NiRu7 (P-6m2) by MACE-MPA-0 (machine-learned potential) -> volume 13.5 Å³ per atom
KPbBi (P63mc) by BEEF-vdW (remark: doubtful: it includes the strain energy of another functional's geometry) -> formation energy -0.24 eV per atom
YScN2 (C2/m), neutral Y antisite on the Sc site (Y_Sc) (site 2 of 2), 32-atom host supercell, chemical potentials taken from the elemental phases by DFT (PBEsol) -> formation energy 0.49 eV
ZrIrRhIn (I-4m2), Co incorporated on the Ir sublattice (Co_Ir), 1 out of 8 by DFT (r2SCAN) -> density of states within about 0.4 eV of the Fermi level 0.311 states/eV per atom
TaNbW6(010) (Imm2), 4.5 Å thick layer by DFT (PBEsol) -> density of states within about 0.2 eV of the Fermi level 1.149 states/eV per atom
BaAg2GeS4 (I-42m) by PBE0 -> calculated band gap 1.97 eV [experimental value: band gap 2.02 eV (powder, UV-Vis-NIR diffuse reflectance)]
Ca2MgPt7P3 (I-4m2), neutral vacancy on the Pt sublattice (V_Pt) (site 4 of 4), 26-atom host supercell, chemical potentials taken from the elemental phases by optPBE-vdW (remark: doubtful: it includes the strain energy of another functional's geometry) -> formation energy 1.47 eV
Sc6MnAs2, (10-10) film, about 12 Å thick (on the ordered crystal's own axes), with Hf for the outermost Sc by HSE03 (remark: doubtful) -> work function 3.47 eV
Ti6Pt7Al16 (Fm-3m), Si incorporated on the Al sublattice (Si_Al) (13-fold site), 1 out of 16 by DFT (r2SCAN) -> density of states within about 0.4 eV of the Fermi level 0.286 states/eV per atom
LaSbO4(001) (C2/c), 4.1 Å thick layer by r2SCAN+D4 -> electron affinity 2.84 eV
Yb4Rh7Ge6 (Im-3m) by TASK (remark: 4f moments left out) -> density of states within about 0.4 eV of the Fermi level 0.344 states/eV per atom, largest spin moment on one atom 0.000 μB
Ir8Al7Co (I4/mmm), near pair by hybrid DFT (HSE06) -> density of states within about 0.4 eV of the Fermi level 0.088 states/eV per atom, spin polarisation near the Fermi level 8.21 %, net spin moment of the cell 5.533 μB, largest spin moment on one atom 2.386 μB